According to hybrid DFT (HSE06), CdIrF6 in R-3 has a calculated energy gap of 2.12 eV.
According to r2SCAN-L, BaSrCu3O5 in C2/m (C2/m ordering, 100% unlike pairs) (remark: doubtful: it includes the strain energy of another functional's geometry) has an energy per atom referenced to the Amm2 atomic arrangement of 1.193 meV atom⁻¹.
According to HSE06+BSE, CaY2O4 in Fd-3m has a BSE refractive index at 589 nm of 1.972.
At the DFT (PBEsol) level, CrMoPt2Ni12 in Cmmm (+4.5% shear strain between [001] and [010]) shows a net magnetization of 0.06 μB/atom.
According to DFT (LDA), IrGeTe4 in P2/m (remark: doubtful: it includes the strain energy of another functional's geometry) has a formation energy per atom of -0.20 eV/atom.
According to HSE06+D3(BJ), sulphur (S) in C2221 has an electron effective mass of 0.74 m_0.
According to DSH, YZnAsO in P4/nmm has a calculated smallest direct gap of 1.882 eV. Experiment gives it a band gap of 1.9 eV (optical).
According to HSE06+D3, pentacene (C22H14) in P-1 (remark: doubtful: two programs disagree under rVV10) has a unit-cell parameter b of 7.804 Å. Measurements on it find a = 6.256, b = 7.813, c = 14.615 Å (powder, 295 K, energy-dispersive XRD, on the paper's own axes).
According to DFT (LDA), MgZn5S4Te2 in R3 has a formation energy per atom of -0.81 eV/atom.
At the PET-OMat-S (machine-learned potential) level, TiPtNi2Si4 in Pm (-3% [001] uniaxial strain) shows a mean atomic volume of 13.8 Å³ per atom.
According to rVV10, C6H17PN2O5 in P-1 (remark: doubtful: the cell isn't fully relaxed) has a formation energy per atom of -0.60 eV/atom.
According to SCAN+rVV10, Bi2O2Te in I4/mmm (+2.4% biaxial strain in the (100) plane, other dimensions held) has a mean density of states in a window of roughly ±0.2 eV centred on EF of 0.054 states/eV per atom, an elastic strain energy of 11.10 meV atom⁻¹ and a mean in-plane stress σ∥ (positive = tensile) of 3.760 GPa.